CaPdCu intermetallic in #74
functional: HSE06
density of states within about 0.2 eV of the Fermi level: 0.244 states/eV per atom

Fe3Zn intermetallic in #139
functional: optPBE-vdW
volume: 12 Å³/atom

magnesium lead tin selenide MgPb3Sn2Se6 in #156
functional: SevenNet-l3i5 (machine-learned potential)
volume: 28 Å³/atom

UHg2 intermetallic in #191, ε_biax = +3.6% in the (0001) plane
functional: MACE-MPA-0 (machine-learned potential)
remark: without LO-TO splitting
top optical phonon: 97 cm-1

CsCl-type thallium monobromide
functional: r2SCAN
volume: 32 Å³/atom
experimental value: volume = 31.52 Å³/atom (diffraction)

Ti2NbMn3 intermetallic in #123, uniaxial [001] strain of -2.25%, laterally clamped
functional: PBEsol
density of states within about 0.2 eV of the Fermi level: 0.858 states/eV per atom
energy relative to the unstrained cell: 8.421 meV/atom
uniaxial stress, positive in tension: -9.150 GPa

Ag5PdAl intermetallic in #1, under an applied pressure of 4 GPa
functional: EAM (force field)
volume: 16 Å³/atom

thallium cadmium lead sulfide Tl2CdPbS4 in #125
functional: r2SCAN
energy relative to the I-42m order: 3.663 meV/atom

CuNbMo14 intermetallic in #65
functional: MACE-MPA-0 (machine-learned potential)
volume: 16 Å³/atom

magnesium manganese telluride MgMn5Te6 in #156
functional: SevenNet-0 (machine-learned potential)
elastic constant C44: 3.48 GPa
Poisson's ratio (Hill average): 0.427
longitudinal speed of sound in a polycrystal: 3.007 km/s
transverse speed of sound in a polycrystal: 1.071 km/s
elastic Debye temperature: 113.2 K

thortveitite-type manganese(II) pyrovanadate, ε_biax = -1.6% in the (001) plane
functional: MN15
largest spin moment on one atom: 4.555 μB
energy relative to the unstrained cell: 2.421 meV/atom
mean in-plane stress, positive in tension: -1.523 GPa
experimental value: unstrained Mn2V2O7 (alpha, triclinic, P-1): ordered moment = 5.19 μB (single crystal, for Mn, 4 K, single-crystal neutron diffraction refinement)

Li2Al in Cmcm
functional: WC
energy of formation: -0.1 eV/atom